At the HSE06 level, the (100) YSe2 surface [P2_1/c, #14] (top layer Se, then Y, from the bulk band edges) shows a VBM depth below vacuum of 5.48 eV.

At the HSE06 level, the (010) Ba5Mo2N7 surface [P-1, #2] (top layer Ba, then N, from the bulk band edges) (remark: The ionisation energy lies outside the usual range, so it may be wrong) shows a VBM depth below vacuum of 1.86 eV.

According to r2SCAN, the (100) Pb2ZrTiO6 surface [I4mm, #107] (top layer 2 O, then Pb2ZrTiO2, from the bulk band edges) has a VBM depth below vacuum of 4.90 eV.

According to r2SCAN, the (001) surface of La2HfO5 [Pnma] (ending in O over La, from the bulk band edges) has a VBM depth below vacuum of 5.40 eV.

At the r2SCAN level, the (11-1) SrSiS3 surface [C2/m, #12] (top layer S, then S and SiS, from the bulk band edges) shows a VBM depth below vacuum of 6.27 eV.

According to r2SCAN, the (10-14) LiZr2(AsO4)3 surface [R-3c, #167] (top layer O, then ZrO, from the bulk band edges) has a VBM depth below vacuum of 7.20 eV.

At the HSE06 level, the (221) CuBSeS surface [Cc, #9] (top layer CuS, then CuB2SeS, from the bulk band edges) shows a VBM depth below vacuum of 5.65 eV.

At the HSE06 level, the (011) BaTeO3 surface [P2_1/m, #11] (top layer Te, then O, from the bulk band edges) shows a VBM depth below vacuum of 5.91 eV.

At the HSE06 level, the (100) surface of Tm(OH)2Cl [P21/m] (ending in O over H, from the bulk band edges) (remark: 4f levels left out) shows a VBM depth below vacuum of 8.03 eV.

According to HSE06, the (11-20) LaAgO2 surface [P6_3/mmc, #194] (top layer LaAgO2, then LaAgO2, from the bulk band edges) has a VBM depth below vacuum of 5.23 eV.

At the HSE06 level, a (0001) slab of hematite (Fe2O3) (top layer Fe, then 3 O, from the bulk band edges) shows a VBM depth below vacuum of 6.01 eV. In the lab, Fe2O3 (hematite (alpha, corundum type), R-3c) shows an ionisation energy of 6.6 eV (film, photoelectron spectroscopy).

At the r2SCAN level, the (110) clinopyroxene ZnSiO3 surface [C2/c, #15] (top layer O (out of SiO2), then SiO (out of SiO2) and O, from the bulk band edges) shows a VBM depth below vacuum of 8.94 eV.

According to HSE06, the (010) BiTe2Br4 surface [P-1, #2] (top layer Te, then Br, from the bulk band edges) has a VBM depth below vacuum of 6.57 eV.

According to r2SCAN, the (10-11) surface of HoAl3(BO3)4 [R32] (ending in O over O and B, from the bulk band edges) (remark: 4f levels left out) has a VBM depth below vacuum of 7.83 eV.

According to r2SCAN, the (001) MgAl4O7 surface [C2/c, #15] (top layer O, then 2 O, from the bulk band edges) has a VBM depth below vacuum of 8.38 eV.

At the r2SCAN+rVV10 level, the (001) Sn(SCN)F surface [Pnma, #62] (top layer S, then SnC, from the bulk band edges) shows a VBM depth below vacuum of 5.90 eV.

At the r2SCAN level, the (100) orthorhombic Sr2Si surface (top layer Sr, then Sr and 2 Si, from the bulk band edges) shows a VBM depth below vacuum of 2.23 eV.

At the HSE06 level, the (001) surface of Cs2KRh(CN)6 [P21/c] (ending in N over half a plane of Cs and C, from the bulk band edges) shows a VBM depth below vacuum of 7.59 eV.

According to r2SCAN, the (20-1) K2MoO3S surface [C2/m, #12] (top layer K, then KOS, from the bulk band edges) has a VBM depth below vacuum of 4.85 eV.

At the HSE06 level, the (100) CdZn3Se4 surface [Amm2, #38] (top layer CdZnSe2, then Zn2Se2, from the bulk band edges) shows a VBM depth below vacuum of 6.11 eV.

According to HSE06, the (010) Ba3SiI2 surface [Fddd, #70] (top layer Ba, then BaSiI2, from the bulk band edges) has a VBM depth below vacuum of 2.69 eV.

At the HSE06 level, the (01-12) SrNi2(AsO4)2 surface [R-3, #148] (top layer O, then Ni, from the bulk band edges) shows a VBM depth below vacuum of 7.90 eV.

According to r2SCAN, the (102) surface of CuBS2 [I-42d] (ending in S over Cu2B2S2, from the bulk band edges) has a VBM depth below vacuum of 5.43 eV.

At the r2SCAN level, the (110) YAgHfS4 surface [Imma, #74] (top layer half a layer of Ag, then S, from the bulk band edges) shows a VBM depth below vacuum of 5.47 eV.